Simulation summary

compound	space group	system	observed	theory	remark	result
naphthalene (C10H8)	-	-	volume = 9.51 Å³/atom (293 K, diffraction)	HSE06+D3	-	volume 10 Å3/atom
tetragonal Sc2Ru4GaZn	P4/mmm	-	-	DFT (PBEsol)	-	DOS within ~0.2 eV of E_F 1.098 states/eV per atom
monoclinic ZnAuAg3	Cm	Cm atomic arrangement with 56% mixed pairs	-	hybrid DFT (HSE06)	-	calculated energy gap 0.0 eV
KAgO2	Pmmm	-	-	SCAN	-	harmonic average of the effective mass of holes over crystal directions 1.673 m_e
Sc5Ag4Li	P4/mmm	-	-	MACE-MPA-0 (machine-learned potential)	-	lowest zone-center optical phonon frequency (negative if imaginary) 47.19 cm⁻¹
BaPb3S4	P4/mmm	-	-	DFT (PBEsol)	-	harmonic average of the effective mass of holes over crystal directions 0.147 m_e
Pd8Ga2Bi	C2/m	-	-	SevenNet-0 (machine-learned potential)	-	lowest zone-center optical phonon frequency (negative if imaginary) 47.86 cm⁻¹
hexagonal RbTlSc2Se4	P-6m2	-	-	GAM	-	ε_s 27
trigonal Ba5V5O14	P-3m1	-	-	hybrid DFT (HSE06)	-	magnetic moment per atom 0.3 Bohr magnetons per atom
orthorhombic Ni3Au2AgSb2	Amm2	-	-	PET-OMat-S (machine-learned potential)	-	E_form 0.1 eV/atom
tetragonal In2GaBP4	I-42m	in the unit cell of In2GaBAs4	-	PET-OMAD-S (machine-learned potential)	-	B_0 47 GPa
Sb6AlN3As4	R3m	-	-	DFT (PBEsol)	-	E_form 0.3 eV/atom
triclinic MnSnF6	P-1	-	MnSnF6 (LiSbF6 type, R-3): density = 3.98 g/cm³ (pycnometry)	DFT (PBEsol)	-	lattice parameter along the a axis 5.507 Å; cell length b 5.510 Å; c-axis lattice parameter 5.671 Å; ρ_calc 3.869 g/cm3; ⟨d_NN⟩ 2.001 Å
rhombohedral strontium zincate (SrZnO2)	R-3m	(10-10)-plane biaxial strain: +2%, cell clamped out of plane	-	vdW-DF2	-	effective mass of electrons 0.47 m_e
orthorhombic YRuPd	Imma	-	-	PET-OMat-S (machine-learned potential)	-	volume 18 Å3/atom
trigonal LaZrPd2Ge2	P-3m1	-	-	MACE-MPA-0 (machine-learned potential)	-	B_0 98 GPa
Ca2ScBiO6	Fm-3m	-	-	MACE-MPA-0 (machine-learned potential)	-	lowest zone-center optical phonon frequency (negative if imaginary) -232.9 cm⁻¹
L12 Fe3Ga	-	+1.5% strain applied along the [111] axis	-	DFT (PBEsol)	-	magnetic moment per atom 1.7 Bohr magnetons per atom
cubic LuPd3	Pm-3m	-	-	rev-vdW-DF2	-	DOS within ~0.2 eV of E_F 0.620 states/eV per atom; mean Fermi speed 3.988 10⁵ m/s; shear modulus (VRH average) 66.31 GPa; Young's modulus (Voigt–Reuss–Hill average) 173.6 GPa; c11 213.0 GPa; c12 121.1 GPa
TaNiCo2	P4/mmm	-	-	SOGGA11	-	calculated energy gap 0.0 eV
orthorhombic AgCNSe	Pnnm	in the unit cell of AgCNS	-	DFT (r2SCAN)	-	strong optical absorption onset E_onset at 10 μm⁻¹ 3.304 eV; reflectance (589 nm) 16.10 %; refractive index at a wavelength of 589 nm 2.340; optical extinction coefficient at a wavelength of 589 nm 0.000; refractive index at a wavelength of 193 nm 1.772; optical extinction coefficient at a wavelength of 193 nm 0.853
trigonal Co4In3Sn2Sb	P3m1	-	-	DFT (PBEsol)	-	volume 18 Å3/atom
rhombohedral Co3PO7	R3m	-	-	DFT (PBEsol)	not the ground state	volume 10 Å3/atom
hexagonal Zr2ScN	P63/mmc	-	-	optB88-vdW	doubtful: it includes the strain energy of another functional's geometry	E_form -1.1 eV/atom